DFT results

formula  space group  measured  method  result
Rb2LiPdF6  I4/mmm  -  r²SCAN shifted to the HSE06 gap  ordinary refractive index at 589 nm 1.66; refractive index along the c axis at 589 nm 1.63
CmSF  P4/nmm  -  r²SCAN shifted to the HSE06 gap  ordinary refractive index at 589 nm 2.60; refractive index along the c axis at 589 nm 2.37
NiTl₂Br₅  I4mm  -  r²SCAN+U+rVV10 shifted to the HSE06 gap  ordinary refractive index at 589 nm 1.64; refractive index along the c axis at 589 nm 2.02
RhNiSr₂O₆  P2₁/c  -  r²SCAN+U shifted to the HSE06 gap  refractive index n at 49° from [100] (λ = 589 nm) 2.84; refractive index n along [010] at λ = 589 nm 3.38; refractive index n for 589 nm light polarised at 14° to the c axis 3.49
CuCaAs₂O₇  P2₁/c  -  r²SCAN shifted to the HSE06 gap  refractive index n for 589 nm light polarised at 45° to the c axis 1.71; refractive index n along [010] at λ = 589 nm 1.80; refractive index n at 25° from [100] (λ = 589 nm) 1.81
AgKRbAs  P2₁/m  -  r²SCAN+rVV10 shifted to the HSE06 gap  refractive index n at 38° from [100] (λ = 589 nm) 2.64; refractive index n for 589 nm light polarised at 52° to the c axis 3.26; refractive index n along [010] at λ = 589 nm 3.63
Mo₂P₄O₁₅  P2₁/c  -  r²SCAN+U shifted to the HSE06 gap  index of refraction for a-polarized light (589 nm) 1.72; index of refraction at 589 nm for light polarized perpendicular to the ab-plane 1.80; refractive index n along [010] at λ = 589 nm 1.83
InZn₂AgS₄  I4̄2m  -  r²SCAN shifted to the HSE06 gap  ordinary refractive index at 589 nm 2.59; refractive index along the c axis at 589 nm 2.58
C16H28N6O16U2  P-1  -  r²SCAN+rVV10 shifted to the HSE06 gap  principal refractive index at 589 nm (10° from b) 1.69; refractive index n for 589 nm light polarised at 13° to the c axis 1.74; refractive index at 589 nm nearly normal to the bc plane 1.80
ScH2Cl  R-3m  -  r²SCAN+rVV10 shifted to the HSE06 gap  ordinary refractive index at 589 nm 2.26; refractive index along the c axis at 589 nm 2.37
Li4YOsO6  C2  -  r²SCAN shifted to the HSE06 gap  index of refraction at 589 nm for light polarized perpendicular to the ab-plane 2.05; index of refraction for a-polarized light (589 nm) 2.09; refractive index n along [010] at λ = 589 nm 2.12
Be₂YLiH₈  P3̄m1  -  r²SCAN shifted to the HSE06 gap  ordinary refractive index at 589 nm 2.00; refractive index along the c axis at 589 nm 1.90
MgTl₂CsCl₅  Immm  -  r²SCAN+rVV10 shifted to the HSE06 gap  index of refraction for a-polarized light (589 nm) 1.88; refractive index n along [010] at λ = 589 nm 1.86; refractive index along the c axis at 589 nm 1.92
MnTlAs₃S₆  P31c  -  r²SCAN shifted to the HSE06 gap  ordinary refractive index at 589 nm 2.64; refractive index along the c axis at 589 nm 3.01
VTl₂KCl₆  R3̄  -  r²SCAN+U+rVV10 shifted to the HSE06 gap  ordinary refractive index at 589 nm 1.91; refractive index along the c axis at 589 nm 1.93
C12H12CoO6  P21/c  -  r²SCAN+rVV10 shifted to the HSE06 gap  refractive index n for 589 nm light polarised at 26° to the c axis 1.57; refractive index n along [010] at λ = 589 nm 1.89; refractive index n at 23° from [100] (λ = 589 nm) 2.32
wurtzite lanthanum mononitride  -  -  r²SCAN shifted to the HSE06 gap  ordinary refractive index at 589 nm 2.68; refractive index along the c axis at 589 nm 2.59
MnHgBaBr₄  P2₁/m  -  r²SCAN+U+rVV10 shifted to the HSE06 gap  refractive index n along [010] at λ = 589 nm 1.97; refractive index at 589 nm nearly normal to the bc plane 2.00; refractive index n for 589 nm light polarised at 5° to the c axis 2.11
K₆SI₂Cl₂  C2/m  -  r²SCAN+rVV10 shifted to the HSE06 gap  refractive index n along [010] at λ = 589 nm 1.65; refractive index n at 30° from [100] (λ = 589 nm) 1.66; refractive index n for 589 nm light polarised at 50° to the c axis 1.68
BaBiAtO6  P312  -  r²SCAN shifted to the HSE06 gap  ordinary refractive index at 589 nm 2.28; refractive index along the c axis at 589 nm 2.08
TlRb₃Te₄  Immm  -  r²SCAN shifted to the HSE06 gap + spin-orbit coupling  index of refraction for a-polarized light (589 nm) 1.93; refractive index n along [010] at λ = 589 nm 3.93; refractive index along the c axis at 589 nm 2.24
LaKSiS₄  P2₁  -  r²SCAN+rVV10 shifted to the HSE06 gap  index of refraction at 589 nm almost perpendicular to the ab-plane 2.21; refractive index n along [010] at λ = 589 nm 2.25; refractive index n at 6° from [100] (λ = 589 nm) 2.30
OsSrNa₂O₆  P2₁/c  -  r²SCAN shifted to the HSE06 gap  refractive index n for 589 nm light polarised at 16° to the c axis 2.68; refractive index n along [010] at λ = 589 nm 2.73; refractive index n at 50° from [100] (λ = 589 nm) 2.78
FrKH4  P1  -  r²SCAN shifted to the HSE06 gap  refractive index n for 589 nm light polarised at 26° to the c axis 1.68; refractive index n at 40° from [100] (λ = 589 nm) 1.70; principal refractive index at 589 nm (54° from b) 1.74
Al₁₀Si₂O₁₉  Pm  -  r²SCAN shifted to the HSE06 gap  refractive index n at 21° from [100] (λ = 589 nm) 1.60; refractive index n for 589 nm light polarised at 21° to the c axis 1.61; refractive index n along [010] at λ = 589 nm 1.62
MnHgKCl₅  C2/c  -  r²SCAN+U+rVV10 shifted to the HSE06 gap  n(589 nm) for E ⊥ bc 1.82; refractive index n along [010] at λ = 589 nm 1.85; refractive index along the c axis at 589 nm 1.90
epsilon-gallium monoselenide  -  refractive index 2.993 (at 630 nm, in the basal plane, quoted from Abdullaev 1975), refractive index 2.506 (at 1000 nm, along c, Mueller-matrix imaging ellipsometry)  r²SCAN+rVV10 shifted to the HSE06 gap  ordinary refractive index at 589 nm 2.89; refractive index along the c axis at 589 nm 2.92
KRbSiSe₂S  C2/m  -  r²SCAN+rVV10 shifted to the HSE06 gap  refractive index n along [010] at λ = 589 nm 1.93; refractive index n for 589 nm light polarised at 60° to the c axis 2.06; refractive index n at 26° from [100] (λ = 589 nm) 2.12
InBeKF₆  P2₁/m  -  r²SCAN shifted to the HSE06 gap  refractive index n at 38° from [100] (λ = 589 nm) 1.46; refractive index n for 589 nm light polarised at 15° to the c axis 1.47; refractive index n along [010] at λ = 589 nm 1.48
Ga₂HgCsI₈  P3̄  -  r²SCAN+rVV10 shifted to the HSE06 gap  ordinary refractive index at 589 nm 2.77; refractive index along the c axis at 589 nm 2.49
ZnSr₂TeO₆  C2/m  -  r²SCAN shifted to the HSE06 gap  refractive index n along [010] at λ = 589 nm 1.96; refractive index at 589 nm nearly normal to the bc plane 1.96; refractive index n for 589 nm light polarised at 7° to the c axis 1.97
Nb₆SrK₂Cl₁₈  R3̄  -  r²SCAN shifted to the HSE06 gap  ordinary refractive index at 589 nm 1.95; refractive index along the c axis at 589 nm 2.06